r2SCAN+rVV10 predicts that the (210) surface of AuGeTe (P2₁3) has a work function of 4.97 eV.

DFT-r2SCAN gives the (0001) surface of C14 Laves phase Re₂Y a surface energy of 2.21 J/m².

r2SCAN+rVV10 gives InSbTe (Pnma) a shear modulus of 16 GPa and a Young's modulus of 39 GPa.

DFT-r2SCAN gives Bi₅Fe₂O₁₂ (C2/m) an energy of formation of -1.27 eV per atom.

DFT-r2SCAN predicts that Sm₅Tl₄ (I4/mmm) has a shear modulus of 21 GPa and a Young's modulus of 56 GPa.

r2SCAN+rVV10 predicts that As₂STe₂ (P2₁/c) has an energy of formation of -0.01 eV per atom.

r2SCAN+rVV10 predicts that B2 PtSc (Pm-3m) has a bulk modulus of 156 GPa.

Experimentally, GaS (P63/mmc) has a volume of 21.57 Å³/atom (diffraction). r2SCAN+rVV10 gives β-GaS (P63/mmc) a volume of 21.6 Å³ per atom.